Relaxed structures from a DFT study of Ti on Al's site in AlN (P63mc); neutral

They can include metastable forms, forms that only their symmetry keeps from distorting, and reference structures, such as a clean host or a free molecule. Many lattices were held, and may come from another functional.

A supercell with the defect (35 Al, 36 N and 1 Ti atoms, net moment 1 μB), relaxed in HSE06 with r2SCAN's correction to the forces for the k-mesh:
72
Lattice="9.3133 0 0 4.6567 8.0656 0 0 0 9.9491" pbc="T T T"
Al 3.129 1.793 0.016
Al 6.178 1.794 0.019
Al 4.664 4.485 0.007
Al 7.765 4.5 0.01
Al 10.878 4.502 0.016
Al 12.404 7.142 0.019
Al 6.227 7.164 0.01
Al 9.314 7.17 0.003
N 3.098 1.789 1.914
N 6.2 1.788 1.915
N 4.655 4.479 1.904
N 7.758 4.479 1.908
N 10.86 4.475 1.914
N 6.207 7.167 1.908
N 9.31 7.166 1.903
N 12.41 7.162 1.915
N 9.295 1.781 1.973
Al 1.543 0.893 2.505
Al 4.651 0.892 2.499
Al 7.751 0.89 2.519
Al 3.105 3.585 2.495
Al 6.208 3.585 2.495
Al 9.306 3.578 2.506
Al 4.656 6.272 2.495
Al 7.762 6.274 2.494
Al 10.859 6.27 2.499
N 1.556 0.897 4.411
N 4.658 0.895 4.393
N 7.758 0.895 4.418
N 3.111 3.589 4.39
N 6.21 3.588 4.391
N 9.316 3.589 4.411
N 4.659 6.274 4.391
N 7.765 6.276 4.389
N 10.865 6.276 4.393
Al 3.109 1.796 4.977
Al 6.201 1.795 4.982
Al 9.312 1.792 4.993
Al 4.658 4.482 4.984
Al 7.757 4.484 4.978
Al 10.871 4.483 4.977
Al 6.21 7.164 4.978
Al 9.313 7.169 4.985
Al 12.417 7.162 4.982
N 3.113 1.798 6.868
N 6.199 1.796 6.875
N 9.31 1.79 6.925
N 4.657 4.48 6.884
N 7.75 4.484 6.869
N 10.876 4.484 6.868
N 6.207 7.157 6.869
N 9.312 7.168 6.884
N 12.416 7.158 6.875
Al 1.581 0.882 7.446
Al 7.735 0.881 7.449
Al 9.316 3.617 7.446
Al 4.655 0.898 7.471
Al 3.107 3.586 7.47
Al 6.211 3.586 7.47
Al 4.659 6.274 7.469
Al 7.76 6.273 7.47
Al 10.867 6.271 7.472
N 7.659 0.838 9.346
N 1.661 0.857 9.325
N 9.333 3.7 9.325
N 4.66 0.899 9.367
N 3.113 3.591 9.372
N 6.22 3.587 9.371
N 4.664 6.283 9.371
N 7.766 6.277 9.365
N 10.869 6.276 9.367
Ti 9.288 1.778 9.861
